Q: What does r2SCAN meta-GGA give for Ge1 Si2 in P3̄m1 ((0001) biaxial strain, ε = -2.4%)?
A: The theoretical smallest direct gap is 1.211 eV.

Q: What does r2SCAN+D3(BJ) give for C₈H₆ClN in P1̄?
A: The theoretical smallest direct gap is 3.826 eV.

Task: estimate the rev-vdW-DF2 result for C₆H₁₆Cu₂N₂O₁₂ in P1̄ (under 0.5 GPa).
Answer: theoretical smallest direct gap 0.462 eV

Task: estimate the DD-PBE0 result for S9 Sb2 Si3 in P6₃/m ((0001) biaxial strain, ε = -2%).
Answer: theoretical smallest direct gap 2.826 eV

Task: estimate the r2SCAN+D3(BJ) result for As2Se3S in Cm (on the lattice of Sb2Se3S).
Answer: theoretical smallest direct gap 0.838 eV

Task: estimate the r2SCAN+rVV10 result for Sn2GeS6 in R-3 (at 1 GPa).
Answer: theoretical smallest direct gap 1.568 eV

Task: estimate the PBE0 result for SiClF3 in Cmc21 (at 4 GPa).
Answer: theoretical smallest direct gap 8.956 eV

Task: estimate the HSE06 hybrid DFT result for BeZn5S4Te2 in P3m1.
Answer: theoretical smallest direct gap 1.296 eV

Task: estimate the GW (G0W0@r2SCAN) result for Al2 Mg1 O4 in R3m (uniaxial strain ε = -2.4% along [112̄0]).
Answer: theoretical smallest direct gap 7.658 eV

Task: estimate the HSE06 hybrid DFT result for CdPb3Zn2O6 in Cmm2 (on the lattice of CdSn3Zn2O6).
Answer: theoretical smallest direct gap 1.453 eV

Q: What does PBE0 give for Ba1 I6 Sr1 Tl2 in R3 (uniaxial strain ε = +1.5% along [0001])?
A: The theoretical smallest direct gap is 4.969 eV and the median energy of the optical transitions is 7.392 eV.

Q: What does PBE0 give for Sn5SiN8 in R-3m (on the lattice of Sn5GeN8)?
A: The theoretical smallest direct gap is 2.063 eV.

Q: What does rev-vdW-DF2 give for La1 Lu1 Sc2 Se6 in P3m1 (remark: doubtful: the cell's symmetry or starting geometry may have kept it from a lower structure)?
A: The theoretical smallest direct gap is 1.150 eV.

Task: estimate the HSE06 hybrid DFT result for AgCd2InSe4 in I-42m.
Answer: theoretical smallest direct gap 1.202 eV

Experiment gives unstrained ScCuO2 (3-layer polytype, R-3m) an optical gap of 3.88 eV (powder, UV-vis absorption spectra).
Task: estimate the HSE06 hybrid DFT result for 2H-ScCuO₂ (+1.5% axial strain along [0001] at fixed cross-section).
Answer: theoretical smallest direct gap 3.804 eV, energy relative to the unstrained cell 3.076 meV/atom and uniaxial stress, positive in tension 5.542 GPa

Task: estimate the TASK result for Ag3 Cu1 S8 Si2 Zn2 in P1 (uniaxial strain ε = +2% along [010]).
Answer: theoretical smallest direct gap 2.496 eV

Q: What does r2SCAN meta-GGA give for Al2 As1 In3 P4 in Imm2?
A: The theoretical smallest direct gap is 1.643 eV.

Task: estimate the DFT (PBEsol) result for KAlBiH in P3m1.
Answer: theoretical smallest direct gap 0.771 eV

Measurements on unstrained Te1 Zn1 (F-43m) find a band gap of 2.39 eV (2 K). Measurements on unstrained Te1 Zn1 (zincblende, F-43m) find a hole mass of 0.65 m_e.
Q: What does HSE06 hybrid DFT give for Te1 Zn1 in P6₄22 ((112̄0) biaxial strain, ε = -1.2%)?
A: The theoretical smallest direct gap is 1.265 eV, the hole mass (harmonic mean over directions) is 0.212 m_e, the energy relative to the unstrained cell is 2.666 meV/atom and the mean in-plane stress, positive in tension is -1.263 GPa.

Q: What does r2SCAN meta-GGA give for La1 Na1 O6 Ti2 in P4/mmm (uniaxial strain ε = +0.8% along [110])?
A: The theoretical smallest direct gap is 2.603 eV.

Task: estimate the DFT-LDA result for Nb1 O7 Y3 in Pnma.
Answer: theoretical smallest direct gap 3.021 eV

Q: What does HSE06+D3(BJ) give for Ag2 Cl6 Sn1 in R3̄?
A: The theoretical smallest direct gap is 3.498 eV.

Q: What does LAK give for As1 Li2 O4 Y1 in P2/m?
A: The theoretical smallest direct gap is 2.584 eV.

Q: What does mTASK give for Ge2 O4 Pt1 in P2₁/c?
A: The theoretical smallest direct gap is 1.497 eV.

When MgO (Fm-3m) at ambient pressure is measured, the band gap is 7.8 eV (direct).
Task: estimate the HSE06 hybrid DFT result for B2 MgO (under 12 GPa).
Answer: theoretical smallest direct gap 6.147 eV and hole mass (harmonic mean over directions) 1.019 m_e

Task: estimate the r2SCAN+D3(BJ) result for Cl2 O1 S1 in P2₁/c (under 1 GPa).
Answer: theoretical smallest direct gap 3.925 eV

Measurements on unstrained AgGaS2 (chalcopyrite, I-42d) find a band gap of 2.73 eV (300 K).
Task: estimate the RS-DDH result for chalcopyrite AgGaS₂ in I4̄2d ((110) biaxial strain, ε = +0.8%).
Answer: theoretical smallest direct gap 2.148 eV

Q: What does r2SCAN meta-GGA give for Br2 I2 Rb2 Sn1 in I4/mmm (with the lattice vectors of Rb₂GeBr₂I₂)?
A: The theoretical smallest direct gap is 0.793 eV.

Task: estimate the LAK result for H2 K1 O3 P1 S1 in Cm ((001) biaxial strain, ε = +3%).
Answer: theoretical smallest direct gap 5.141 eV

In experiments on NaTaO3 (orthorhombic, Pnma), the band gap is 4.1 eV (direct).
Q: What does evGW0@r2SCAN give for cubic NaTaO₃?
A: The theoretical smallest direct gap is 4.959 eV.

Q: What does HSE06 hybrid DFT give for Bi1 O8 Sb1 Sr1 Zr1 in Cm?
A: The theoretical smallest direct gap is 2.045 eV and the hole mass (harmonic mean over directions) is 2.663 m_e.

Task: estimate the mTASK result for O8 Sc1 Se2 Tl1 in P3̄m1.
Answer: theoretical smallest direct gap 5.435 eV